Computed values

[RS-DDH] Ca₂Ga₂O₅ (space group Ima2), Al substitutional on Ga (Al_{Ga}) (6-fold site), sublattice concentration 1/8: calculated largest spacing between adjacent energy levels near the Fermi level = 5.218 eV, calculated E_LUMO − E_HOMO = 5.218 eV
[PBE0] HfPt₄S₂Se₈ (space group P3̄m1): calculated largest spacing between adjacent energy levels near the Fermi level = 1.115 eV, calculated E_LUMO − E_HOMO = 1.115 eV
[DFT-PBEsol] Cd₂HgS₃ (space group Cm): calculated largest spacing between adjacent energy levels near the Fermi level = 0.512 eV, calculated E_LUMO − E_HOMO = 0.512 eV
[HISS] ilmenite-type calcium metastannate: calculated largest spacing between adjacent energy levels near the Fermi level = 5.995 eV, calculated E_LUMO − E_HOMO = 5.995 eV [experiment: band gap 4.4 eV (powder, optical absorption)]
[HISS+SOC] Sb2SeTe2 (space group P-1): calculated largest spacing between adjacent energy levels near the Fermi level = 0.223 eV, calculated E_LUMO − E_HOMO = 0.223 eV [experiment: Sb2SeTe2 (R-3m): band gap 0.34 eV (296 K, optical transmission)]
[TPSS] Ge₂HfO₈Sn (space group Imm2): calculated largest spacing between adjacent energy levels near the Fermi level = 1.823 eV, calculated E_LUMO − E_HOMO = 1.823 eV
[DFT-HSE06] CdSnWO6 (space group P42nm), neutral O vacancy (4-fold site), 36-atom cell: calculated largest spacing between adjacent energy levels near the Fermi level = 2.462 eV, calculated E_LUMO − E_HOMO = 2.462 eV
[r²SCAN+D3(BJ)] MgCd2S2Se (space group Cm): calculated largest spacing between adjacent energy levels near the Fermi level = 1.973 eV, calculated E_LUMO − E_HOMO = 1.973 eV
[HISS] Sb₂Se₅Sn₂ (space group P3̄m1), As substitutional on Sb (As_{Sb}), sublattice concentration 1/8: calculated largest spacing between adjacent energy levels near the Fermi level = 0.561 eV, calculated E_LUMO − E_HOMO = 0.561 eV
[HSE06+D3(BJ)] Pt₂S₃Se₅V₂ (space group Cm), P substitutional on S (P_{S}) (site 2 of 3), sublattice concentration 1/6: calculated largest spacing between adjacent energy levels near the Fermi level = 0.304 eV, calculated E_LUMO − E_HOMO = 0.304 eV, net magnetic moment of the simulation cell (spin only) = 3 μ_B, maximum local spin moment = 1.203 μ_B
[DFT-HSE06] Cd₂HgS₂Se (space group Imm2), As substitutional on Se (As_{Se}), sublattice concentration 1/5: calculated largest spacing between adjacent energy levels near the Fermi level = 0.479 eV, calculated E_LUMO − E_HOMO = 0.431 eV, net magnetic moment of the simulation cell (spin only) = 0.999 μ_B, maximum local spin moment = 0.227 μ_B
[DFT-HSE06] Al₂As₃Ga (space group P6₃mc), Ge substitutional on As (Ge_{As}) (next to 4 Al), sublattice concentration 1/24: calculated largest spacing between adjacent energy levels near the Fermi level = 1.488 eV, calculated E_LUMO − E_HOMO = 0.000 eV